Benchmark for C12H12Cu3N8 (P-1)

### Volume
| source | value | notes |
|---|---|---|
| r2SCAN+rVV10 | 9.67 Å³/atom | calculated |
| measured | 10.28 Å³/atom | 123 K, diffraction |